MS-B86bl predicts that Sc_Sb in rhombohedral Sb (3.12% Sc substitution) has a near-Fermi-level density of states (DOS, window half-width ≈ 0.4 eV) of 0.244 states/eV per atom.
LDA gives Cd_In (site 2 of 3) in In5Ga2Sb7 [No. 22] (20% Cd substitution) a near-Fermi-level density of states (DOS, window half-width ≈ 0.4 eV) of 0.428 states/eV per atom.
PBEsol predicts that CuMoO4-III [P-1] (remark: not the ground state; doubtful: the moment doesn't fit the electron count, so bands are partly filled on this k-mesh) has a near-Fermi-level density of states (DOS, window half-width ≈ 0.4 eV) of 0.230 states/eV per atom, a spin polarization near EF of -15.02 % and a highest spin magnetic moment among all atomic sites of 0.535 Bohr magnetons.
OFR2 predicts that SrHf2N3 [Immm] has a near-Fermi-level density of states (DOS, window half-width ≈ 0.4 eV) of 0.256 states/eV per atom.
r2SCAN gives Si_In in Sc4InC2S [No. 187] (substitution level 1/4) a near-Fermi-level density of states (DOS, window half-width ≈ 0.4 eV) of 0.266 states/eV per atom.
PBEsol gives Pd_Cu in BaCuSi [No. 187] (substitution level 1/12) a near-Fermi-level density of states (DOS, window half-width ≈ 0.4 eV) of 0.745 states/eV per atom.
rev-vdW-DF2 gives TaMoN [No. 129] a near-Fermi-level density of states (DOS, window half-width ≈ 0.4 eV) of 0.291 states/eV per atom.
WC predicts that Ru_Pt× in WRu2Pt [No. 123] (cell size N_atoms = 32) has a near-Fermi-level density of states (DOS, window half-width ≈ 0.4 eV) of 0.639 states/eV per atom.
HSE06 gives Lu_Y in YScSb2 [No. 166] (substitution level 1/7) a near-Fermi-level density of states (DOS, window half-width ≈ 0.4 eV) of 0.115 states/eV per atom.
LDA gives Ta8SbS15 [No. 156] a near-Fermi-level density of states (DOS, window half-width ≈ 0.4 eV) of 0.668 states/eV per atom.
SG4 gives Y4Sb3Te [Cmmm] a near-Fermi-level density of states (DOS, window half-width ≈ 0.4 eV) of 0.279 states/eV per atom.
PBEsol gives MnV2O4 [No. 141] (remark: not the ground state) a near-Fermi-level density of states (DOS, window half-width ≈ 0.4 eV) of 0.808 states/eV per atom, a spin polarization near EF of 66.12 % and a highest spin magnetic moment among all atomic sites of 3.939 Bohr magnetons. As measured, MnV2O4 (Fd-3m) has an ordered moment of 4.2 μB (for Mn, roughly, at 5 K, by neutron diffraction, on a powder).
HSE06 predicts that V_C× (site 5 of 5) in Si7C5 [No. 6] (cell size N_atoms = 24) has a near-Fermi-level density of states (DOS, window half-width ≈ 0.4 eV) of 0.152 states/eV per atom.
r2SCAN predicts that Sn_Ge in L12 Ni3Ge [No. 221] (substitution level 1/8) has a near-Fermi-level density of states (DOS, window half-width ≈ 0.4 eV) of 0.661 states/eV per atom.
LDA predicts that Ir_Pt in CaYPt2 [No. 225] (substitution level 1/16) has a near-Fermi-level density of states (DOS, window half-width ≈ 0.4 eV) of 0.417 states/eV per atom.
r2SCAN-L predicts that Sn6CuAg5 [No. 148] has a near-Fermi-level density of states (DOS, window half-width ≈ 0.4 eV) of 0.382 states/eV per atom.
r2SCAN gives Sc19NbGe12 [P312] (remark: doubtful: the average over energy may be far from the value at the Fermi level itself, and can even change the other way) a near-Fermi-level density of states (DOS, window half-width ≈ 0.4 eV) of 0.616 states/eV per atom.
AM05 gives PtPd3In4 [R3] a near-Fermi-level density of states (DOS, window half-width ≈ 0.4 eV) of 0.305 states/eV per atom.
HSE06 predicts that Nb_Ta× in TaNb7N4 [No. 156] (cell size N_atoms = 48) has a near-Fermi-level density of states (DOS, window half-width ≈ 0.4 eV) of 0.342 states/eV per atom.
rev-vdW-DF2 predicts that Pb substituting for Ta in 2H-TaS2 [P63/mmc] (1 in 8) (remark: doubtful: the cells may differ in a second way, such as a distortion that only some of them made, so their differences needn't come from the stated change) has a near-Fermi-level density of states (DOS, window half-width ≈ 0.4 eV) of 0.605 states/eV per atom.
WC predicts that MgCuO2 [No. 123] has a near-Fermi-level density of states (DOS, window half-width ≈ 0.4 eV) of 0.344 states/eV per atom.
PBEsol gives Ca8PtIn2 [No. 2] a near-Fermi-level density of states (DOS, window half-width ≈ 0.4 eV) of 0.752 states/eV per atom.
r2SCAN+SOC gives Sn_Mg in MgYPd2 [No. 123] (substitution level 1/8) a near-Fermi-level density of states (DOS, window half-width ≈ 0.4 eV) of 0.406 states/eV per atom.
rev-vdW-DF2 predicts that Hf2AlGe4 [No. 115] has a near-Fermi-level density of states (DOS, window half-width ≈ 0.4 eV) of 0.271 states/eV per atom.
optB88-vdW gives ZrSnPt3Se10 [No. 156] a near-Fermi-level density of states (DOS, window half-width ≈ 0.4 eV) of 0.177 states/eV per atom.
HISS predicts that Pt_Cu in CoAu2CuSn4 [No. 10] (substitution level 1/4) has a near-Fermi-level density of states (DOS, window half-width ≈ 0.4 eV) of 0.308 states/eV per atom.
AM05 predicts that V3Cr [No. 123] has a near-Fermi-level density of states (DOS, window half-width ≈ 0.4 eV) of 1.343 states/eV per atom.
PBEsol gives Au_Pt (next to 2 Ga, 8 Pt and 2 Ti) in TiPt6Ga [No. 123] (substitution level 1/24) a near-Fermi-level density of states (DOS, window half-width ≈ 0.4 eV) of 0.450 states/eV per atom.
r2SCAN gives Y6Se2S3 [No. 12] a near-Fermi-level density of states (DOS, window half-width ≈ 0.4 eV) of 0.573 states/eV per atom.
r2SCAN gives D03 Fe3Al a near-Fermi-level density of states (DOS, window half-width ≈ 0.4 eV) of 0.754 states/eV per atom, a spin polarization near EF of -54.03 % and a highest spin magnetic moment among all atomic sites of 2.502 Bohr magnetons. Experimentally, Fe3Al (Fm-3m) has an ordered moment of 1.46 μB (D03, for Fe, 298 K, A site, neutron diffraction).
PBEsol gives C substituting for P in NiAs-type AlP [P63/mmc] (1 in 18) a near-Fermi-level density of states (DOS, window half-width ≈ 0.4 eV) of 0.255 states/eV per atom.
PBEsol predicts that V_Hf× (site 3 of 3) in Hf5C3Sn2 [No. 12] (cell size N_atoms = 30) has a near-Fermi-level density of states (DOS, window half-width ≈ 0.4 eV) of 0.308 states/eV per atom.